Simulation summary

Formula	Symmetry	Case	Method	Remark	Result	experiment
NiZnGe2O6	#15	-	PBE+U	-	energy of formation -1.88 eV/atom	-
Zn4S3Te	#8	-	DFT (PBE)	-	volume 22.4 Å³/atom	-
WMo3S3Se5	#156	+3% shear strain between [0001] and [1-100]	DFT (PBE)	doubtful: the gap is so narrow that the bands may be inverted	hole mass (harmonic mean over directions) 1.120 m_e	-
HfTiSi2	P21/m	-	DFT (PBE)	-	volume 16.1 Å³/atom	-
WMoSeTe3	#6	-	PBE+D3(BJ)	-	calculated band gap 0.00 eV	-
Ga6SbAs5	P3m1	+4.5% biaxial strain in the (11-20) plane	SevenNet-l3i5 (machine-learned potential)	-	energy relative to the unstrained cell 30.07 meV/atom; mean in-plane stress, positive in tension 4.105 GPa	-
rocksalt ScN	#225	-0.75% biaxial strain in the (001) plane	PET-MAD-S 1.6 (machine-learned potential)	-	volume 11.1 Å³/atom	unstrained ScN (Fm-3m): volume 11.39 Å³/atom (diffraction)
Sc3C2F	#164	P3m1 order with 33% unlike pairs	r2SCAN meta-GGA	-	energy relative to the P-3m1 order with 33% unlike pairs -0.003 meV/atom	-
L10 PdZn	#123	-	DFT (PBE)	-	volume 14.4 Å³/atom	volume 14.06 Å³/atom (diffraction)
Cr3TaCN3	#156	+1.6% uniaxial strain along [0001]	DFT-LDA	-	density of states within about 0.2 eV of the Fermi level 0.420 states/eV per atom	-
AlNbO4	#60	-	r2SCAN+D3(BJ)-ATM	-	hole mass (harmonic mean over directions) 1.483 m_e	-
BiF3	#194	-	DFT (PBEsol)	-	energy of formation -2.38 eV/atom	BiF3 (phase not stated): formation enthalpy -900 kJ/mol (298 K)
GaAl2As3	#156	+2.4% biaxial strain in the (0001) plane	DFT (PBEsol)	without LO-TO splitting	top optical phonon 361 cm-1	-
SnGaSbSe4	-	freestanding sheet	r2SCAN meta-GGA	doubtful	ionization energy 5.04 eV	-
Ge2SSe	-	freestanding sheet	r2SCAN meta-GGA	doubtful: it relaxed to a cell whose proportions differ from the given one's by over 8%; without LO-TO splitting	top optical phonon 325 cm-1	-
Ba2TiNbO6	#123	-	DFT (PBEsol)	-	elastic constant C33 330.5 GPa; elastic constant C44 105.9 GPa	-